{"compound": "CuSn₂GaO₄", "space_group": "C2/m, monoclinic", "system": "uniaxial strain ∥ [001]: +1%", "method": "HSE12s", "calculated energy gap [eV]": 1.92}
{"compound": "Mg₂CdTeSe₂", "space_group": "Cc, monoclinic", "method": "TM", "remark": "doubtful", "hole effective mass (harmonic mean over directions) [m_e]": 0.445}
{"compound": "La4Co2Zn2BC", "space_group": "I4/mmm", "method": "PBEsol", "remark": "without LO-TO splitting", "maximum zone-center phonon frequency (no LO-TO splitting) [1/cm]": 785}
{"compound": "TeSe₂", "space_group": "C2, monoclinic", "system": "uniaxial strain ∥ [010]: +0.8%", "method": "optB86b-vdW", "remark": "doubtful: it relaxed to a cell whose proportions differ from the given one's by over 8%", "calculated energy gap [eV]": 0.26}
{"compound": "Hg₂Cd₃S₄Se", "space_group": "R3m, rhombohedral", "system": "+1% (0001) biaxial strain", "method": "HISS", "calculated smallest valence-to-conduction band gap at the same k-point [eV]": 1.155, "energy difference ΔE with respect to the unstrained lattice [meV per atom]": 1.667, "average in-plane stress (tensile positive) [GPa]": 1.027}
{"compound": "WV2C2", "space_group": "R-3m", "method": "LDA", "density of states within about 0.2 eV of the Fermi energy [states/eV per atom]": 0.712}
{"compound": "NbZn₂Si", "space_group": "P4/mmm, tetragonal", "method": "rMS-RPBEl", "density of states within about 0.2 eV of the Fermi energy [states/eV per atom]": 0.480, "average Fermi velocity [10⁵ m/s]": 5.555}
{"compound": "Rh₂PdSb", "space_group": "I4/mmm, tetragonal", "method": "HSE06", "density of states within about 0.2 eV of the Fermi energy [states/eV per atom]": 0.627, "average Fermi velocity [10⁵ m/s]": 5.077}
{"compound": "IrO2", "space_group": "P42/mnm", "system": "+2% uniaxial strain along [110]", "method": "PBEsol", "volume [Å³ per atom]": 10.7, "experiment": "unstrained IrO2 (P42/mnm): volume = 10.68 Å³/atom (diffraction)"}
{"compound": "HgZnSi₂P₄", "space_group": "I4̄, tetragonal", "method": "HSE06", "calculated energy gap [eV]": 2.25}
{"compound": "TaMo₃", "space_group": "Fm3̄m, cubic", "method": "r²SCAN", "min. optical phonon freq. at Γ (imag. as negative) [1/cm]": 191.3}
{"compound": "Pt₆AuMn", "space_group": "Fm3̄m, cubic", "method": "HISS", "remark": "not the ground state; doubtful", "density of states within about 0.2 eV of the Fermi energy [states/eV per atom]": 0.407}
{"compound": "Cd4Zn4S5Se3", "space_group": "P3m1", "method": "PBEsol", "electron effective mass [m_e]": 0.10}
{"compound": "HfTiZnIn", "space_group": "P4mm, tetragonal", "method": "LDA", "density of states within about 0.2 eV of the Fermi energy [states/eV per atom]": 0.913, "average Fermi velocity [10⁵ m/s]": 2.725}
{"compound": "InAl₂S₃", "space_group": "C2/m, monoclinic", "method": "MGGAC", "electron effective mass [m_e]": 0.71}
{"compound": "Ca₄Cd₄SiGe₃", "space_group": "I4mm, tetragonal", "method": "HISS+SOC", "remark": "doubtful", "density of states within about 0.4 eV of the Fermi energy [states/eV per atom]": 0.114}